Simulation summary

Q: What does Boltzmann equation in the hybrid HSE06 give for TlCuCdSiS4 (No. 144) (temperature: 300)?
A: The HSE06-BTE ⟨κl⟩ at 300 K is 0.71 W/m·K, the lowest principal lattice thermal conductivity (LTC) at 300 K from an HSE06 phonon BTE calculation is 0.61 W/m·K, the lattice thermal conductivity anisotropy ratio κ_max/κ_min at 300 K (BTE, HSE06) is 1.24, the mode-averaged phonon linewidth normalized by frequency at 300 K with the HSE06 hybrid functional is 6.5 % and the HSE06 coherence fraction κC/(κP + κC) at 300 K is 25 %.

Task: estimate the Boltzmann equation in the hybrid HSE06 result for Sr3HgHf2Zr2O12 (No. 1) (temperature: 300).
Answer: HSE06-BTE ⟨κl⟩ at 300 K 2.02 W/m·K, lowest principal lattice thermal conductivity (LTC) at 300 K from an HSE06 phonon BTE calculation 1.94 W/m·K, lattice thermal conductivity anisotropy ratio κ_max/κ_min at 300 K (BTE, HSE06) 1.09, mode-averaged phonon linewidth normalized by frequency at 300 K with the HSE06 hybrid functional 3.3 % and relative coherence contribution to the lattice thermal conductivity at 300 K (BTE, HSE06) 26.70 %

Task: estimate the Boltzmann equation in the hybrid HSE06 result for ordered BeGe0.5Si0.5N2 (No. 115) (temperature: 300).
Answer: HSE06-BTE ⟨κl⟩ at 300 K 144.39 W/m·K, lowest principal lattice thermal conductivity (LTC) at 300 K from an HSE06 phonon BTE calculation 56.09 W/m·K, lattice thermal conductivity anisotropy ratio κ_max/κ_min at 300 K (BTE, HSE06) 3.36, phonon ⟨Γ/ω⟩ at 300 K (HSE06, BTE) 0.20 % and relative coherence contribution to the lattice thermal conductivity at 300 K (BTE, HSE06) 0.00 %

Q: What does Boltzmann equation in the hybrid HSE06 give for PtSnO4 (No. 62) (temperature: 300)?
A: The HSE06-BTE ⟨κl⟩ at 300 K is 48.45 W/m·K, the lowest principal lattice thermal conductivity (LTC) at 300 K from an HSE06 phonon BTE calculation is 7.69 W/m·K, the lattice thermal conductivity anisotropy ratio κ_max/κ_min at 300 K (BTE, HSE06) is 13.35, the phonon ⟨Γ/ω⟩ at 300 K (HSE06, BTE) is 0.50 % and the relative coherence contribution to the lattice thermal conductivity at 300 K (BTE, HSE06) is 1.00 %.

Q: What does Boltzmann equation in the hybrid HSE06 give for Bi5V3O15 (No. 1) (temperature: 300)?
A: The HSE06-BTE ⟨κl⟩ at 300 K is 1.06 W/m·K, the lowest principal lattice thermal conductivity (LTC) at 300 K from an HSE06 phonon BTE calculation is 0.81 W/m·K, the lattice thermal conductivity anisotropy ratio κ_max/κ_min at 300 K (BTE, HSE06) is 1.76, the mode-averaged phonon linewidth normalized by frequency at 300 K with the HSE06 hybrid functional is 4.6 % and the HSE06 coherence fraction κC/(κP + κC) at 300 K is 44 %.

In the lab, BiVO4 (C2/c) shows a thermal conductivity of 1.74 W/(m K) (polycrystal, 96% dense, 295 K, laser flash diffusivity with DSC heat capacity).
Task: estimate the Boltzmann equation in the hybrid HSE06 result for BiVO4 (P21/c) (temperature: 300).
Answer: HSE06-BTE ⟨κl⟩ at 300 K 1.35 W/m·K, lowest principal lattice thermal conductivity (LTC) at 300 K from an HSE06 phonon BTE calculation 1.10 W/m·K, lattice thermal conductivity anisotropy ratio κ_max/κ_min at 300 K (BTE, HSE06) 1.65, mode-averaged phonon linewidth normalized by frequency at 300 K with the HSE06 hybrid functional 4.7 % and HSE06 coherence fraction κC/(κP + κC) at 300 K 31 %

Experiment gives CoGa2O4 (Fd-3m) a thermal conductivity of 13.4 W/(m K) (spinel, single crystal, 298 K).
Task: estimate the Boltzmann equation in the hybrid HSE06 result for CoGa2O4 (Fd-3m) (temperature: 300) (remark: without scattering by spins).
Answer: HSE06-BTE ⟨κl⟩ at 300 K 24.45 W/m·K, phonon thermal conductivity κph at 300 K in the direction of poorest heat conduction, calculated with HSE06 24.5 W/m·K and lattice thermal conductivity anisotropy ratio κ_max/κ_min at 300 K (BTE, HSE06) 1.00

Q: What does Boltzmann equation in the hybrid HSE06 give for YV(BO3)2 (R-3) (temperature: 300) (remark: without scattering by spins)?
A: The HSE06-BTE ⟨κl⟩ at 300 K is 10.38 W/m·K, the lowest principal lattice thermal conductivity (LTC) at 300 K from an HSE06 phonon BTE calculation is 9.47 W/m·K and the lattice thermal conductivity anisotropy ratio κ_max/κ_min at 300 K (BTE, HSE06) is 1.14.

Q: What does Boltzmann equation in the hybrid HSE06 give for BeAl9BO16 (No. 160) (temperature: 300, grain: 20)?
A: The HSE06-BTE ⟨κl⟩ at 300 K is 19.56 W/m·K, the phonon ⟨Γ/ω⟩ at 300 K (HSE06, BTE) is 0.87 %, the relative coherence contribution to the lattice thermal conductivity at 300 K (BTE, HSE06) is 3.49 % and the κl,avg (HSE06, T = 300 K, grain size 20 nm) is 5.6 W/m·K.

Task: estimate the Boltzmann equation in the hybrid HSE06 result for manganese aluminate spinel (No. 227) (temperature: 300, grain: 20) (remark: without scattering by spins).
Answer: HSE06-BTE ⟨κl⟩ at 300 K 19.04 W/m·K, lowest principal lattice thermal conductivity (LTC) at 300 K from an HSE06 phonon BTE calculation 19.04 W/m·K, lattice thermal conductivity anisotropy ratio κ_max/κ_min at 300 K (BTE, HSE06) 1.00 and κl,avg (HSE06, T = 300 K, grain size 20 nm) 6.5 W/m·K

Q: What does Boltzmann equation in the hybrid HSE06 give for gallium antimonate (GaSbO4) (No. 113) (temperature: 300)?
A: The HSE06-BTE ⟨κl⟩ at 300 K is 24.58 W/m·K, the phonon thermal conductivity κph at 300 K in the direction of poorest heat conduction, calculated with HSE06 is 23.5 W/m·K, the lattice thermal conductivity anisotropy ratio κ_max/κ_min at 300 K (BTE, HSE06) is 1.13, the phonon ⟨Γ/ω⟩ at 300 K (HSE06, BTE) is 1.09 % and the relative coherence contribution to the lattice thermal conductivity at 300 K (BTE, HSE06) is 1.56 %.

Task: estimate the Boltzmann equation in the hybrid HSE06 result for ZnThN2 (R-3m) (temperature: 300).
Answer: HSE06-BTE ⟨κl⟩ at 300 K 21.63 W/m·K, lowest principal lattice thermal conductivity (LTC) at 300 K from an HSE06 phonon BTE calculation 20.95 W/m·K, lattice thermal conductivity anisotropy ratio κ_max/κ_min at 300 K (BTE, HSE06) 1.10, phonon ⟨Γ/ω⟩ at 300 K (HSE06, BTE) 1.68 % and relative coherence contribution to the lattice thermal conductivity at 300 K (BTE, HSE06) 0.55 %

Task: estimate the Boltzmann equation in the hybrid HSE06 result for HfSnO4 (P2/c) (temperature: 300).
Answer: HSE06-BTE ⟨κl⟩ at 300 K 16.53 W/m·K, phonon thermal conductivity κph at 300 K in the direction of poorest heat conduction, calculated with HSE06 13.5 W/m·K, lattice thermal conductivity anisotropy ratio κ_max/κ_min at 300 K (BTE, HSE06) 1.39, phonon ⟨Γ/ω⟩ at 300 K (HSE06, BTE) 1.07 % and relative coherence contribution to the lattice thermal conductivity at 300 K (BTE, HSE06) 1.86 %

Task: estimate the Boltzmann equation in the hybrid HSE06 result for WO2 (P21) (temperature: 300).
Answer: HSE06-BTE ⟨κl⟩ at 300 K 31.76 W/m·K, lowest principal lattice thermal conductivity (LTC) at 300 K from an HSE06 phonon BTE calculation 26.20 W/m·K, lattice thermal conductivity anisotropy ratio κ_max/κ_min at 300 K (BTE, HSE06) 1.46, phonon ⟨Γ/ω⟩ at 300 K (HSE06, BTE) 0.49 % and relative coherence contribution to the lattice thermal conductivity at 300 K (BTE, HSE06) 0.47 %

Task: estimate the Boltzmann equation in the hybrid HSE06 result for Ca2CuTeO6 (No. 2) (temperature: 300) (remark: without scattering by spins).
Answer: HSE06-BTE ⟨κl⟩ at 300 K 3.56 W/m·K, lowest principal lattice thermal conductivity (LTC) at 300 K from an HSE06 phonon BTE calculation 2.33 W/m·K and lattice thermal conductivity anisotropy ratio κ_max/κ_min at 300 K (BTE, HSE06) 1.84

Q: What does Boltzmann equation in the hybrid HSE06 give for Ti4O5N2 (No. 2) (temperature: 300)?
A: The HSE06-BTE ⟨κl⟩ at 300 K is 3.29 W/m·K, the lowest principal lattice thermal conductivity (LTC) at 300 K from an HSE06 phonon BTE calculation is 2.87 W/m·K, the lattice thermal conductivity anisotropy ratio κ_max/κ_min at 300 K (BTE, HSE06) is 1.31, the phonon ⟨Γ/ω⟩ at 300 K (HSE06, BTE) is 5.48 % and the relative coherence contribution to the lattice thermal conductivity at 300 K (BTE, HSE06) is 33.98 %.

Task: estimate the Boltzmann equation in the hybrid HSE06 result for CuBeF4 (No. 15) (temperature: 300) (remark: without scattering by spins).
Answer: HSE06-BTE ⟨κl⟩ at 300 K 3.14 W/m·K, phonon thermal conductivity κph at 300 K in the direction of poorest heat conduction, calculated with HSE06 1.26 W/m·K and lattice thermal conductivity anisotropy κ_max/κ_min at 300 K (HSE06) 3.8

Q: What does Boltzmann equation in the hybrid HSE06 give for barium metaniobate (BaNb2O6) (No. 60) (temperature: 300)?
A: The HSE06-BTE ⟨κl⟩ at 300 K is 1.93 W/m·K, the lowest principal lattice thermal conductivity (LTC) at 300 K from an HSE06 phonon BTE calculation is 1.34 W/m·K, the lattice thermal conductivity anisotropy ratio κ_max/κ_min at 300 K (BTE, HSE06) is 2.19, the mode-averaged phonon linewidth normalized by frequency at 300 K with the HSE06 hybrid functional is 3.1 % and the relative coherence contribution to the lattice thermal conductivity at 300 K (BTE, HSE06) is 25.25 %.

In experiments on In0.2Ga0.8N (alloy, P63mc), the thermal conductivity is 4.7 W/(m K) (film, doped, 125 nm, along c, 295 K, time-domain thermoreflectance).
Task: estimate the Boltzmann equation in the hybrid HSE06 result for ordered In0.2Ga0.8N (No. 119) (temperature: 300).
Answer: HSE06-BTE ⟨κl⟩ at 300 K 94.03 W/m·K, lowest principal lattice thermal conductivity (LTC) at 300 K from an HSE06 phonon BTE calculation 59.13 W/m·K, lattice thermal conductivity anisotropy ratio κ_max/κ_min at 300 K (BTE, HSE06) 1.89, phonon ⟨Γ/ω⟩ at 300 K (HSE06, BTE) 0.20 % and relative coherence contribution to the lattice thermal conductivity at 300 K (BTE, HSE06) 0.00 %

Task: estimate the Boltzmann equation in the hybrid HSE06 result for PtSiS (No. 198) (temperature: 300).
Answer: HSE06-BTE ⟨κl⟩ at 300 K 47.23 W/m·K, lowest principal lattice thermal conductivity (LTC) at 300 K from an HSE06 phonon BTE calculation 47.23 W/m·K, lattice thermal conductivity anisotropy ratio κ_max/κ_min at 300 K (BTE, HSE06) 1.00, phonon ⟨Γ/ω⟩ at 300 K (HSE06, BTE) 0.20 % and relative coherence contribution to the lattice thermal conductivity at 300 K (BTE, HSE06) 0.00 %

Q: What does Boltzmann equation in the hybrid HSE06 give for Zn2InPS2 (No. 36) (temperature: 300)?
A: The HSE06-BTE ⟨κl⟩ at 300 K is 23.10 W/m·K, the lowest principal lattice thermal conductivity (LTC) at 300 K from an HSE06 phonon BTE calculation is 22.24 W/m·K, the lattice thermal conductivity anisotropy ratio κ_max/κ_min at 300 K (BTE, HSE06) is 1.06, the phonon ⟨Γ/ω⟩ at 300 K (HSE06, BTE) is 1.80 % and the relative coherence contribution to the lattice thermal conductivity at 300 K (BTE, HSE06) is 1.00 %.

Q: What does Boltzmann equation in the hybrid HSE06+D3 give for BaGeAs2 (No. 122) (temperature: 300) (remark: k-mesh untested)?
A: The HSE06-BTE ⟨κl⟩ at 300 K is 0.90 W/m·K, the lowest principal lattice thermal conductivity (LTC) at 300 K from an HSE06 phonon BTE calculation is 0.62 W/m·K and the lattice thermal conductivity anisotropy ratio κ_max/κ_min at 300 K (BTE, HSE06) is 1.68.

Q: What does Boltzmann equation in the hybrid HSE06 give for In4AsP3 (P-43m) (temperature: 300)?
A: The HSE06-BTE ⟨κl⟩ at 300 K is 48.48 W/m·K, the lowest principal lattice thermal conductivity (LTC) at 300 K from an HSE06 phonon BTE calculation is 48.48 W/m·K, the lattice thermal conductivity anisotropy ratio κ_max/κ_min at 300 K (BTE, HSE06) is 1.00, the phonon ⟨Γ/ω⟩ at 300 K (HSE06, BTE) is 0.65 % and the relative coherence contribution to the lattice thermal conductivity at 300 K (BTE, HSE06) is 0.35 %.

Q: What does Boltzmann equation in the hybrid HSE06 give for Y7ScO12 (No. 148) (temperature: 300)?
A: The HSE06-BTE ⟨κl⟩ at 300 K is 12.34 W/m·K, the phonon thermal conductivity κph at 300 K in the direction of poorest heat conduction, calculated with HSE06 is 11.1 W/m·K, the lattice thermal conductivity anisotropy ratio κ_max/κ_min at 300 K (BTE, HSE06) is 1.17, the phonon ⟨Γ/ω⟩ at 300 K (HSE06, BTE) is 1.46 % and the relative coherence contribution to the lattice thermal conductivity at 300 K (BTE, HSE06) is 4.17 %.